Fe3Co2Ni [Cmmm, orthorhombic], -3% [100] uniaxial strain by EAM (force field) (remark: doubtful: it relaxed to a cell whose proportions differ from the given one's by over 8%) => volume per atom 11.3 Å^3/atom
beta-Y2Si2O7 by r2SCAN => volume per atom 13.0 Å^3/atom; vs measured: volume 12.92 Å³/atom (280 K, diffraction)
ZrS3, 2D form by HSEsol => IP 6.55 eV
TiWO5 [Pm, monoclinic] by PET-MAD-S 1.6 (machine-learned potential) (remark: without LO-TO splitting) => top zone-centre optical mode 960 cm^-1